DFT results

- trigonal In$_2$AlP$_2$As (P3m1, #156): PET-OMAD-S (machine-learned potential) C$_{44}$ 25.96 GPa
- wurtzite aluminium arsenide: GFN1-xTB (tight binding) C$_{44}$ 22.07 GPa
- cubic AlCo (Pm-3m, #221), lattice fixed to that of TiCo: GGA-PBE C$_{44}$ 88.32 GPa, largest single-site spin moment (m$_{max}$) 0.000 μ_B, ν$_{VRH}$ 0.213, polycrystalline P-wave velocity 5.773 km s⁻¹, transverse elastic wave velocity in the polycrystal 3.487 km s⁻¹, Debye temperature Θ$_D$ from the average sound velocity 484.4 K; vs experimental value: unstrained AlCo (Pm-3m): Debye temperature 630 K (calorimetric, adiabatic low-temperature calorimetry)
- TiCo (Pm-3m): GGA-PBEsol (remark: not the ground state) C$_{44}$ 64.73 GPa, largest single-site spin moment (m$_{max}$) 0.750 μ_B; vs experimental value: C44 68 GPa (rectangular parallelepiped resonance)
- trigonal PtPb$_2$ (P31m, #157): SevenNet-0 (machine-learned potential) C$_{44}$ 5.00 GPa, highest Gamma-point phonon wavenumber of the calculated cell 117.7 cm⁻¹, ν$_{VRH}$ 0.386, polycrystalline P-wave velocity 1.855 km s⁻¹, transverse elastic wave velocity in the polycrystal 0.799 km s⁻¹, Debye temperature Θ$_D$ from the average sound velocity 89.23 K
- cubic MgAg (Pm-3m, #221), lattice fixed to that of YAg: r²SCAN C$_{44}$ 20.17 GPa, polycrystalline P-wave velocity 2.452 km s⁻¹, Debye temperature Θ$_D$ from the average sound velocity 180.8 K
- Cs2CuBiI6 (P4/mmm): PET-MAD-S 1.6 (machine-learned potential) C$_{44}$ 8.66 GPa
- tetragonal InScN$_2$ (P4/mmm, #123): MACE-MPA-0 (machine-learned potential) C$_{44}$ 119.7 GPa
- In4Se3S (P3m1): PET-OMAD-S+D3(BJ) (machine-learned potential) C$_{44}$ 14.84 GPa
- Tl2TaNbO6 (P4/mmm): GGA-PBEsol C$_{44}$ 86.87 GPa
- rhombohedral TaSi$_4$C$_5$ (R3m, #160): SevenNet-0 (machine-learned potential) C$_{44}$ 79.05 GPa
- rhombohedral aluminum monophosphide (R-3m, #166): GFN1-xTB (tight binding) C$_{44}$ 25.81 GPa, ν$_{VRH}$ 0.298, empirically estimated Vickers hardness 3.927 GPa, polycrystalline P-wave velocity 6.545 km s⁻¹, transverse elastic wave velocity in the polycrystal 3.509 km s⁻¹, Debye temperature Θ$_D$ from the average sound velocity 411.5 K; vs experimental value: AlP (F-43m): Debye temperature 687 K (300 K); AlP (zincblende, F-43m): Vickers hardness 9.4 GPa
- trigonal magnesium tin nitride (P3m1, #156): PET-OMAD-S (machine-learned potential) C$_{44}$ 49.82 GPa
- rhombohedral GaAl$_4$P$_5$ (R3m, #160): PET-OMat-S (machine-learned potential) C$_{44}$ 42.79 GPa, ν$_{VRH}$ 0.251, empirically estimated Vickers hardness 7.252 GPa, polycrystalline P-wave velocity 7.394 km s⁻¹, transverse elastic wave velocity in the polycrystal 4.262 km s⁻¹, Debye temperature Θ$_D$ from the average sound velocity 511.6 K
- palladium: GGA-PBEsol C$_{44}$ 75.98 GPa, ν$_{VRH}$ 0.380, polycrystalline P-wave velocity 4.752 km s⁻¹, transverse elastic wave velocity in the polycrystal 2.090 km s⁻¹, Debye temperature Θ$_D$ from the average sound velocity 287.8 K; vs experimental value: C44 71.73 GPa (cubic, single crystal, 300 K), Poisson's ratio 0.39 (296 K, annealed), longitudinal speed of sound 4.68 km/s, transverse speed of sound 1.958 km/s (298 K, quasi-isotropic), Debye temperature 270 K (resistivity, Bloch-Grüneisen fit, high-temperature value (theta/3 to theta))
- trigonal InGa$_5$N$_5$Sb (P3m1, #156): MACE-MPA-0 (machine-learned potential) C$_{44}$ 5.08 GPa, ν$_{VRH}$ 0.338
- Hg4ZnSe5 (I-4m2): PET-MAD-S 1.6 (machine-learned potential) C$_{44}$ 24.54 GPa
- D022 HfAl3 (I4/mmm): MACE-MPA-0 (machine-learned potential) C$_{44}$ 94.26 GPa, ν$_{VRH}$ 0.193, polycrystalline P-wave velocity 6.134 km s⁻¹, transverse elastic wave velocity in the polycrystal 3.783 km s⁻¹, Debye temperature Θ$_D$ from the average sound velocity 484.4 K
- NaCuSnN2 (P-4m2): PET-MAD-S 1.6 (machine-learned potential) C$_{44}$ 14.14 GPa, ν$_{VRH}$ 0.343, polycrystalline P-wave velocity 4.537 km s⁻¹, transverse elastic wave velocity in the polycrystal 2.216 km s⁻¹, Debye temperature Θ$_D$ from the average sound velocity 297.7 K
- rhombohedral PtAu (R-3m, #166): EAM (force field) C$_{44}$ 36.83 GPa, ν$_{VRH}$ 0.424, polycrystalline P-wave velocity 3.559 km s⁻¹, transverse elastic wave velocity in the polycrystal 1.290 km s⁻¹, Debye temperature Θ$_D$ from the average sound velocity 173.3 K
- L12 Ni$_3$Mn (Pm-3m, #221): GGA-PBEsol C$_{44}$ 147.7 GPa, largest single-site spin moment (m$_{max}$) 3.060 μ_B, ν$_{VRH}$ 0.277, polycrystalline P-wave velocity 6.216 km s⁻¹, transverse elastic wave velocity in the polycrystal 3.453 km s⁻¹, Debye temperature Θ$_D$ from the average sound velocity 518.6 K; vs experimental value: ordered moment 3.18 μB (for Mn, ordered alloy, average Mn moment)
- Cd2AsBr (P3m1): PET-OMat-S+D3(BJ) (machine-learned potential) (remark: doubtful: the cell is unstable against strain in DFT) C$_{44}$ 3.14 GPa, ν$_{VRH}$ 0.379, polycrystalline P-wave velocity 2.772 km s⁻¹, transverse elastic wave velocity in the polycrystal 1.222 km s⁻¹, Debye temperature Θ$_D$ from the average sound velocity 130.7 K
- rhombohedral HgPbSTe (R3m, #160): MACE-MPA-0 (machine-learned potential) (remark: doubtful: it relaxed to a cell whose proportions differ from the given one's by over 8%) C$_{44}$ 6.74 GPa, ν$_{VRH}$ 0.386, polycrystalline P-wave velocity 1.797 km s⁻¹, transverse elastic wave velocity in the polycrystal 0.773 km s⁻¹, Debye temperature Θ$_D$ from the average sound velocity 78.97 K
- rutile niobium(IV) oxide (P4$_2$/mnm, #136): MACE-MPA-0 (machine-learned potential) C$_{44}$ 69.69 GPa, ν$_{VRH}$ 0.357, polycrystalline P-wave velocity 7.604 km s⁻¹, transverse elastic wave velocity in the polycrystal 3.584 km s⁻¹, Debye temperature Θ$_D$ from the average sound velocity 521.3 K; vs experimental value: NbO2 (low-temperature phase (distorted rutile), I41/a): Debye temperature 596 K (from elastic constants); NbO2 (tetragonal, I41/a): Poisson's ratio 0.318 (298 K, Hill average from single-crystal constants, ultrasonic pulse), longitudinal speed of sound 7.832 km/s (296 K, Hill average from single-crystal constants, ultrasonic pulse), transverse speed of sound 4.041 km/s (296 K, Hill average from single-crystal constants, ultrasonic pulse)
- trigonal ScGa$_5$N$_6$ (P3m1, #156): PET-MAD-S 1.6 (machine-learned potential) C$_{44}$ 57.62 GPa, ν$_{VRH}$ 0.298, polycrystalline P-wave velocity 7.172 km s⁻¹, transverse elastic wave velocity in the polycrystal 3.848 km s⁻¹, Debye temperature Θ$_D$ from the average sound velocity 560.8 K
- rhombohedral Li$_2$Ag$_4$PtNi (R-3m, #166): PET-OMat-S (machine-learned potential) C$_{44}$ 20.14 GPa
- tetragonal Fe$_6$PtNi (P4/mmm, #123): SevenNet-0 (machine-learned potential) (remark: doubtful: it relaxed to a cell whose proportions differ from the given one's by over 8%) C$_{44}$ 96.24 GPa, ν$_{VRH}$ 0.419, polycrystalline P-wave velocity 5.707 km s⁻¹, transverse elastic wave velocity in the polycrystal 2.126 km s⁻¹, Debye temperature Θ$_D$ from the average sound velocity 311.4 K
- CSi3 (P-4m2): GFN1-xTB (tight binding) C$_{44}$ 89.34 GPa
- trigonal B$_2$NAs (P3m1, #156): GGA-PBEsol C$_{44}$ 117.9 GPa
- rhombohedral Sn$_3$SiO$_8$ (R-3, #148): rigid-ion Morse (force field) C$_{44}$ 100.6 GPa, ν$_{VRH}$ 0.304, polycrystalline P-wave velocity 7.593 km s⁻¹, transverse elastic wave velocity in the polycrystal 4.027 km s⁻¹, Debye temperature Θ$_D$ from the average sound velocity 616.2 K
- cubic MoRu$_2$Al (Fm-3m, #225): r2SCAN+rVV10 C$_{44}$ 124.3 GPa, ν$_{VRH}$ 0.335, polycrystalline P-wave velocity 6.451 km s⁻¹, transverse elastic wave velocity in the polycrystal 3.216 km s⁻¹, Debye temperature Θ$_D$ from the average sound velocity 445.7 K
- tetragonal Ni$_5$Hg$_4$Ga (P4/m, #83): PET-OMat-S (machine-learned potential) C$_{44}$ 47.84 GPa